WVO5 (space group Amm2) by PET-OMat-S (machine-learned potential) => volume 13 Å^3/atom
ordered InSb0.25As0.5P0.25 (space group P-42m) by PBEsol => volume 29 Å^3/atom
HgZnSeTe (space group R3m), -3% uniaxial strain along [0001] by PW91 => volume 29 Å^3/atom
glaserite-type K1.5Na0.5CrO4, +1% [0001] uniaxial strain by r2SCAN => volume 16 Å^3/atom [experimental value: unstrained K1.5Na0.5CrO4 (P-3m1): volume = 15.97 Å³/atom (diffraction)]
MgCl2 (space group P4_2/mnm) by PBEsol => volume 22 Å^3/atom [experimental value: MgCl2 (P-3m1): volume = 22.68 Å³/atom (diffraction)]
2H-WSe2, +2.4% (0001) biaxial strain by LDA => volume 20 Å^3/atom [experimental value: unstrained WSe2 (P63/mmc): volume = 20.15 Å³/atom (diffraction)]
ordered Sb2S1.5Te1.5 (space group Immm) by PBEsol => volume 27 Å^3/atom
FePd (space group Pm-3m) by LDA (remark: not the ground state) => volume 13 Å^3/atom